Calculated properties

compound  space group  case  method  remark  result  lab value
tetragonal MnFePtNi  P4mm  V(Pt)⁰, 32-atom cell, from the pure elements  DFT (PBEsol)  -  ΔEf 2.53 eV  -
rhombohedral GeSb₂S₄  R3m  -  rev-vdW-DF2  -  lattice parameter a 3.864 Å; lattice parameter c 37.73 Å  -
C15 CaPt₂  Fd-3m  V(Ca)⁰, 24-atom cell, Ca-rich  PET-MAD-S 1.6 (machine-learned potential)  -  ΔEf 2.97 eV  -
zincblende CdTe  -  Bi(Te), 1 in 16  DFT (r2SCAN)  -  lattice parameter a 6.565 Å; average bond length at the dopant site (4 nearest neighbors) 2.844 Å; ΔV/V (per-atom volumes) 0.330 %  -
monoclinic Cs₅AgSe₂S  Cm  -  DFT (PBEsol)  doubtful: it includes the strain energy of another functional's geometry  energy of mixing ΔE_mix (reference states: Cs₅AgSe₃ and Cs₅AgS₃, both in space group P31m) -0.250 meV/atom  -
MgZn4S5  I-4  (100) surface, 12.8 Å film  DFT (PBEsol)  -  valence band maximum below the vacuum level 6.06 eV  -
hexagonal MoB₂  P6₃/mmc  V(B)⁰ (site 2 of 3), 48-atom cell  DFT-LDA  -  DOS within ~0.4 eV of EF 0.300 states/eV per atom  -
orthorhombic TiSi (010) surface  Cmmm  12.3 Å film  DFT (PBEsol)  -  DOS within ~0.2 eV of EF 0.695 states/eV per atom  -
monoclinic ordered AlAs₀.₈₇₅Sb₀.₁₂₅  C2  Ga(Al) (site 2 of 4), 1 in 16  DFT-LDA  -  theoretical maximum gap around the Fermi energy 1.336 eV; theoretical occupied-unoccupied gap 1.336 eV  -
monoclinic CoNi₂Cl₅Br  Cm  -  vdW-DF2  -  highest spin magnetic moment among all atomic sites 2.533 μB  -
cubic Li₄Mg₈Ga₃Ag  Pm-3m  -  DFT (PBE)  -  E_form -0.20 eV per atom  -
orthorhombic ordered CdSe₀.₅S₀.₅ (100) surface  Pmn2₁  8.6 Å film  HSE06@PBE  -  valence band maximum below the vacuum level 6.46 eV  -
rocksalt BaSe (110) surface  -  6.9 Å film  SCAN  -  theoretical bandgap energy 1.42 eV  bulk BaSe (Fm-3m): band gap = 3.58 eV
monoclinic ZrPt₃Si₄  Pm  Pt(Si)⁰ (site 4 of 4), 32-atom cell  DFT (PBE)  -  DOS within ~0.4 eV of EF 0.436 states/eV per atom  -
orthorhombic NiSBr  Pmmn  2D sheet, 2 layers  rev-vdW-DF2  -  average nearest-neighbor distance 2.301 Å; distance between the outermost atomic planes 13.10 Å; mean interlayer d-spacing 7.731 Å  -
wurtzite LiBr  P63mc  Ag substituting for Li, 1 in 18  PET-OMAD-S (machine-learned potential)  -  substitution energy E_sub 2.58 eV  -